Calculated properties

Compound; Symmetry; Case; observed; Functional; Volume per atom [Å3/atom]
MgZn3S3Se; R3m; -; -; PBEsol; 20.8
Ba2GeSe4; Ama2, No. 40; -; Ba2GeSe4 (P21/m): volume = 30.72 Å³/atom (diffraction); r²SCAN; 32.9
Ir2CuZn5; I4/mmm, No. 139; -; -; HSE06; 13.6
Ti3Nb3C4N2; P4mm; -; -; r2SCAN+SOC; 10.5
KRhS2; P-3m1, No. 164; -; -; WC; 19.9
alpha′-gallium sesquisulfide; Cc, No. 9; pressurized to 4 GPa; Ga2S3 (Cc) at ambient pressure: volume = 21.34 Å³/atom (294 K, diffraction); PET-MAD-S 1.6 (machine-learned potential); 20.1
Co2Zn2Ge; P-3m1; -0.8% uniaxial strain along [11-20]; -; PBEsol; 13.1
Cd2Zn4TeSSe4; P1, No. 1; -; -; r²SCAN; 25.0
La2Rh; Fm-3m; -; -; PBEsol; 28.2
Sn3ZnO4; Amm2, No. 38; -2% isotropic strain within the (001) plane; -; MACE-MPA-0+D3(BJ) (machine-learned potential); 17.7
AlTi5; P-6m2, No. 187; pressurized to 10 GPa; -; EAM (force field); 16.3
CsNaTe; P4/nmm, No. 129; -; -; PET-MAD-S 1.6 (machine-learned potential); 40.1
Cr6PdPtN2; Fm-3m, No. 225; -; -; LDA; 10.7
wurtzite magnesium telluride; -; uniaxial [11-20] strain of -1%; unstrained MgTe (P63mc): volume = 32.42 Å³/atom (diffraction); BLYP; 36.1
La2Ga2O2Se3S; Pmc21, No. 26; -; -; HSE06; 19.9
FrRb2Ag3Bi2; R-3m; -; -; PET-MAD-S 1.6 (machine-learned potential); 37.1
MoPd; Pmma, No. 51; -; -; vdW-DF3-opt1; 14.9
BaCa2Zn3O3S3; R3, No. 146; -; -; LC-ωPBE; 18.2
InSnI2Br; Cm; -; -; HSE06; 42.7
HfS2; R-3m; +0.5% uniaxial strain along [0001]; -; rev-vdW-DF2; 22.8
moncheite (platinum ditelluride); -; uniaxial [11-20] strain of -0.5%; unstrained PtTe2 (P-3m1): volume = 24.43 Å³/atom (diffraction); r2SCAN+SOC; 26.3
ordered Rb0.5K0.5CdAs; C2/m, No. 12; -; -; optB88-vdW; 30.7
KAgSe; P4/nmm; -; volume = 25.84 Å³/atom (diffraction); SG4; 25.2
platinum monosulfide (PtS); P42/m, No. 84; +1.5% isotropic strain within the (001) plane; unstrained PtS (P42/mmc): volume = 18.36 Å³/atom (diffraction); GFN1-xTB (tight binding); 18.0